First-principles data

## rhombohedral MgCd$_{3}$S$_{2}$Te$_{2}$ (11$\bar{2}$0) (space group #160), 10.8 Å film
r²SCAN results
ionization potential: 5.67 eV

## orthorhombic Si$_{4}$Ge$_{3}$Sn (space group #25), neutral V$_\text{Si}$ center (site 3 of 4), 32-atom cell
LDA results
mean outward relaxation of the nearest neighbours around the defect: -0.296 Å
maximum atomic displacement in the host lattice: 0.443 Å

## monoclinic BiSbS$_{3}$ (space group #8), atomically thin sheet, 2 layers
PBE+D4 results
average electron effective mass: 0.32 m_e

## rhombohedral AlF$_{3}$
PET-MAD-S 1.6 (machine-learned potential) results
volume per atom: 10.7 Å³/atom
observed: volume 10.90 Å³/atom (diffraction)

## orthorhombic Ti$_{2}$ZnSn (110) (space group #47), 11.8 Å film
PW91 results
DOS near E$_{F}$ (about ±0.2 eV): 1.060 states/eV per atom

## NiAl6 (space group R-3m), (11-20) surface, 7.1 Å film
EAM (force field) results
specific surface energy: 1.12 J/m^2

## orthorhombic HfTiN$_{2}$Cl$_{2}$ (space group #25)
PBE+D3(BJ) results
remark: without LO-TO splitting
ω$_{max}$(Γ): 702 cm⁻¹

## monoclinic FePTe$_{3}$ (space group #12), atomically thin sheet, 1 layer
optB88-vdW results
remark: doubtful: it includes the strain energy of another functional's geometry
E$_{form}$: 0.24 eV per atom

## tetragonal BaSrO$_{2}$ (space group #123)
WC results
volume per atom: 19.1 Å³/atom

## rhombohedral Co$_{3}$NiSi$_{4}$ (space group #146), neutral V$_\text{Ni}$ center, 32-atom cell
GGA-PBEsol results
mean outward relaxation of the nearest neighbours around the defect: -0.043 Å
maximum atomic displacement in the host lattice: 0.099 Å

## trigonal NaCuCl$_{2}$ (space group #156)
GGA-PBE results
elastic constant C$_{44}$: 0.49 GPa

## AgP$_{2}$BiSe$_{6}$, neutral V$_\text{P}$ center (site 1 of 2) in a sheet, 30-atom cell
GGA-PBE results
vertical distance between the top and bottom atoms: 3.960 Å
mean outward relaxation of the nearest neighbours around the defect: -0.491 Å
maximum atomic displacement in the host lattice: 1.033 Å

## monoclinic GeSi$_{3}$O$_{8}$ (space group #5), neutral F$_\text{i}$ center, 24-atom cell, from the pure elements
r²SCAN results
defect formation energy: 0.39 eV

## orthorhombic HfZrO$_{4}$ (100) (space group #59), 7.1 Å film
LDA results
ionization potential: 6.15 eV

## rock-salt BaTe (space group Fm-3m), (110) surface, 17.5 Å film
GGA-PBEsol results
E$_{vac}$ − E$_{CBM}$: 2.72 eV
observed: BaTe (cubic, Fm-3m): electron affinity 1.43 eV (298 K)

## monoclinic MnZn$_{2}$Te$_{3}$ (space group #8), I$_\text{Te}$ center (next to 2 Mn and 2 Zn), 1 in 18
GGA-PBE results
lattice parameter along the a axis: 7.633 Å
unit-cell edge length b: 13.25 Å
c-axis length: 4.372 Å
doped-site bond distance d$_{avg}$, averaged over the 4 nearest neighbours: 2.904 Å
relative change in volume per atom: 0.712 %

## In3AlPAs3 (space group P3m1), neutral Al-on-P antisite, 32-atom cell, from the pure elements
LAK results
remark: doubtful: it includes the strain energy of another functional's geometry
defect formation energy: 3.55 eV

## LiCa3MgB3N6 (space group R-3m)
GGA-PBEsol results
orientationally averaged electronic relative permittivity ε$_{r}$,∞: 4.609
long-wavelength index of refraction (isotropic average): 2.147
refractive index difference n$_{e}$ − n$_{o}$: -0.037

## cubic FeIr$_{3}$ (space group #221), neutral N$_\text{i}$ center, 32-atom cell
GGA-PBEsol results
remark: doubtful
maximum atomic displacement in the host lattice: 0.132 Å

## rhombohedral Pb$_{2}$SeTe (11$\bar{2}$0) (space group #166), 4.5 Å film
LDA results
ionization potential: 4.94 eV

## ZrO2, (100) film, about 8 Å thick, with Se for the outermost O
GGA-PBEsol results
mean nearest-neighbour distance: 2.334 Å
vertical distance between the top and bottom atoms: 7.781 Å
nearest-neighbor distance between a substituted site and the rest of the film: 2.884 Å

## tetragonal K$_{5}$Ba$_{2}$Sb$_{3}$ (space group #139)
HSEsol results
calculated E$_{g}$^dir: 1.054 eV

## monoclinic Ga$_{4}$AlN$_{3}$P$_{2}$ (space group #8)
r²SCAN results
DOS near E$_{F}$ (about ±0.4 eV): 0.036 states/eV per atom

## orthorhombic MnZnF$_{4}$ (space group #65)
revPBE results
calculated maximum gap around the Fermi energy: 1.774 eV
calculated occupied-unoccupied gap: 1.774 eV

## GeSe2 (space group I-42d), Cl substituting for Se, 1 in 16
TASK results
total spin moment m$_{s}$ of the cell: 1 μ_B
largest local spin magnetic moment μ$_{spin}$: 0.107 μ_B

## TiSi$_{2}$, thin (001)-oriented layer, about 8 Å thick, with Nb for the outermost Ti
GGA-PBEsol results
DOS near E$_{F}$ (about ±0.2 eV): 0.765 states/eV per atom

## 2H-SnS$_{2}$ (space group #164), atomically thin sheet, 1 layer
revPBE+D3(BJ) results
ionization potential: 6.96 eV
observed: SnS2 (P-3m1): ionisation energy 6.54 eV

## trigonal In$_{2}$AsP (11$\bar{2}$0) (space group #156), 4.2 Å film
PBE0@PBE results
E$_{vac}$ − E$_{CBM}$: 2.95 eV

## orthorhombic W$_{2}$MoSi$_{6}$ (001) (space group #21), 13.3 Å film
PET-MAD-S 1.6 (machine-learned potential) results
specific surface energy: 1.87 J/m^2

## InGa4Al2Sb7 (space group Cm), neutral Sb vacancy (site 7 of 7), 42-atom cell, from the pure elements
GGA-PBEsol results
remark: doubtful
defect formation energy: 2.69 eV

## hexagonal IrCuAl$_{2}$ (10$\bar{1}$0) (space group #186), 3.6 Å film
GGA-PBEsol results
DOS near E$_{F}$ (about ±0.2 eV): 0.515 states/eV per atom

## tetragonal InPS$_{4}$ (space group #82)
GGA-PBEsol results
lattice parameter along the a axis: 5.648 Å
c-axis length: 8.961 Å
observed: a = 5.6 Å (tetragonal)